MnNiPI in P3m1 by PBE → cell volume per atom 18.5 Å3/atom
ZrNbO4 in C2/m, monoclinic by r²SCAN → E_form -3.18 eV atom⁻¹
CaFeOS in Cmc21, -0.5% biaxial strain in the (001) plane by vdW-DF-cx → highest spin moment of any atom 2.960 Bohr magnetons
MnFe2CoNi8 in P4mm by PBE → mean density of states in a window of roughly ±0.4 eV centred on EF 0.844 states/eV per atom, electron spin polarization in an energy window around EF -36.05 %, highest spin moment of any atom 3.201 Bohr magnetons
CdMnSe2 in Pm, monoclinic, +2% biaxial strain in the (100) plane by PBEsol → highest spin moment of any atom 4.059 Bohr magnetons, strain energy Es 5.086 meV/atom, mean in-plane normal stress in the tension-positive convention 1.643 GPa
KBiHf2S6 in P4/mmm, tetragonal by LAK → CBM effective mass 0.37 m0
titanium monosilicide (TiSi) in Cmmm, orthorhombic, +2.4% biaxial strain in the (100) plane by PBEsol → lowest q = 0 optical phonon frequency ν_opt (minus sign if imaginary) 102.1 cm^-1
zinc-blende ZnSe in F-43m, +3% biaxial strain in the (001) plane by PW91 → theoretical Eg^dir 1.089 eV; vs expt.: unstrained ZnSe (F-43m): band gap 2.82 eV
Pb2SSe in P3m1 by PBE → second-order elastic constant C44 11.59 GPa
FeSb in Cmcm, -0.5% biaxial strain in the (001) plane by PET-OMat-S (machine-learned potential) → cell volume per atom 17.3 Å3/atom
YInTaNbO8 in P2, monoclinic by HSEsol → theoretical band-gap energy 4.87 eV
ScRe6Ge6 in P6/mmm by PBE → E_form 0.12 eV atom⁻¹
double perovskite barium zinc tungstate, +1.2% uniaxial strain along [110] by WC → directional harmonic mean hole mass ⟨1/mh*⟩⁻¹ 1.570 m0, strain energy Es 1.050 meV/atom, σ_uniaxial (tensile > 0) 2.096 GPa
GeSiO4 in I-4, +0.75% biaxial strain in the (001) plane by PBE → cell volume per atom 16.1 Å3/atom
Cd4TeS3 in P-43m, cubic, +2.4% uniaxial strain along [111] by PBEsol → directional harmonic mean hole mass ⟨1/mh*⟩⁻¹ 0.201 m0, strain energy Es 2.812 meV/atom, σ_uniaxial (tensile > 0) 1.514 GPa
wolframite-type scandium tantalate by MACE-MPA-0 (machine-learned potential) → cell volume per atom 12.0 Å3/atom